{"formula": "ordered InTe0.5S0.5", "sg": "Fmmm", "case": "at 4 gigapascals", "xc": "GGA-PBEsol", "cell length a [Å]": 6.855, "lattice parameter b [Å]": 10.67, "length of lattice vector c [Å]": 10.78, "density ρ [g cm⁻³]": 6.558, "mean NN distance [Å]": 2.761}
{"formula": "ScCu3Se3", "sg": "R-3", "xc": "GGA-PBEsol", "CBM effective mass [m_e]": 0.90}
{"formula": "NiAg3", "sg": "Cmmm", "xc": "PET-OMat-S (machine-learned potential)", "remark": "without LO-TO splitting", "ω_max(Γ) [cm^-1]": 210}
{"formula": "Co7Mo3Nb2Ti", "sg": "R3m", "xc": "PW91", "net magnetization [μ_B/atom]": 0.1}
{"formula": "WSnO5", "sg": "Pm", "xc": "PBE0@PBE", "calculated lowest direct bandgap [eV]": 3.386}
{"formula": "AlGaInAs3", "sg": "P3m1", "xc": "GGA-PBEsol", "elastic modulus C44 [GPa]": 29.94, "Poisson's ratio (Hill)": 0.274, "empirically predicted hardness HV [GPa]": 5.177, "speed of sound (longitudinal, polycrystalline) [km s⁻¹]": 4.732, "vt (polycrystal) [km s⁻¹]": 2.640, "Debye characteristic temperature from elastic data [K]": 301.1}
{"formula": "Tl2HgTe4", "sg": "I-4", "case": "keeping the HgIn2Te4 lattice", "xc": "GGA-PBEsol", "N(E) within ~0.2 eV of EF [states/eV per atom]": 0.048}
{"formula": "Ta2TiC3", "sg": "P-3m1", "case": "on the lattice of Hf2TiC3", "xc": "GGA-PBE", "N(E) within ~0.2 eV of EF [states/eV per atom]": 0.345, "direction-averaged Drude plasma frequency [eV]": 6.115, "ħω_p,ab [eV]": 6.084, "unscreened plasma frequency along c [eV]": 6.179, "ρ0λ averaged over transport directions [10⁻¹⁶ Ω m²]": 9.442, "(ρλ)_ab [10⁻¹⁶ Ω m²]": 9.490}
{"formula": "NbRb3O8", "sg": "I-42m", "case": "(100)-plane biaxial strain: -1.5%", "xc": "GGA-PBE", "remark": "doubtful", "hole effective mass mh* harmonically averaged over directions [m_e]": 4.505}
{"formula": "γ-Fe2SiO4", "sg": "Fd-3m", "xc": "GGA-PBEsol", "density ρ [g cm⁻³]": 4.986, "mean NN distance [Å]": 1.783, "cell length a [Å]": 8.158, "average of the 6 shortest interatomic distances from the Fe site [Å]": 2.106, "experiment": "density 4.85 g/cm³ (spinel), a = 8.234 Å (powder)"}
{"formula": "ZrTi4N5", "sg": "I4/m", "xc": "GGA-PBEsol", "average volume per atom [Å^3/atom]": 10}
{"formula": "Zn2Hg3BeS6", "sg": "Cm", "xc": "r²SCAN", "hole effective mass mh* harmonically averaged over directions [m_e]": 0.353}
{"formula": "Ga4AlSb5", "sg": "I-4", "xc": "WC", "remark": "doubtful: it includes the strain energy of another functional's geometry", "formation energy [eV per atom]": -0.1}
{"formula": "AuCu3-type Sn3Y", "xc": "LDA", "formation energy [eV per atom]": -0.5, "experiment": "formation enthalpy -0.5421 eV/atom (calorimetry)"}
{"formula": "TiSi2O6", "sg": "C222", "case": "-1.5% biaxial strain in the (100) plane", "xc": "PET-MAD-S 1.6 (machine-learned potential)", "E(ε) − E(0) [meV/atom]": 3.369, "direction-averaged in-plane stress σip (positive for tension) [GPa]": -2.244}
{"formula": "BiLiO3", "sg": "R-3", "xc": "GGA-PBE", "CBM effective mass [m_e]": 0.36}
{"formula": "NiTiSi2", "sg": "P4/mmm", "case": "(001)-plane biaxial strain: -1.5%", "xc": "LDA", "average volume per atom [Å^3/atom]": 12}
{"formula": "Ti8C5", "sg": "R-3m", "case": "(0001)-plane biaxial strain: -3.6%", "xc": "GGA-PBE", "average volume per atom [Å^3/atom]": 12}
{"formula": "Hg8S3Se3Te2", "sg": "P3m1", "xc": "r2SCAN+D3(BJ)-ATM", "average volume per atom [Å^3/atom]": 29}
{"formula": "TiRuIrAl", "sg": "P4mm", "xc": "GGA-PBE", "lowest ω_opt(Γ) (< 0 if imaginary) [cm^-1]": 138.1}
{"formula": "tetrataenite (NiFe)", "xc": "GGA-PBE", "lowest ω_opt(Γ) (< 0 if imaginary) [cm^-1]": 201.0}
{"formula": "NaK2Cl3", "sg": "P-3m1", "case": "(0001)-plane biaxial strain: +1.5%", "xc": "GGA-PBE", "E(ε) − E(0) [meV/atom]": 0.511, "direction-averaged in-plane stress σip (positive for tension) [GPa]": 0.422}
{"formula": "GaCuO2", "sg": "I4mm", "xc": "r2SCAN+D3(BJ)-ATM", "remark": "doubtful: it includes the strain energy of another functional's geometry", "formation energy [eV per atom]": -0.9}
{"formula": "Fe", "sg": "Fm-3m", "xc": "r²SCAN", "N(E) within ~0.2 eV of EF [states/eV per atom]": 0.816, "⟨vF⟩ [10⁵ m/s]": 4.368, "spin polarization near the Fermi level [%]": -68.04}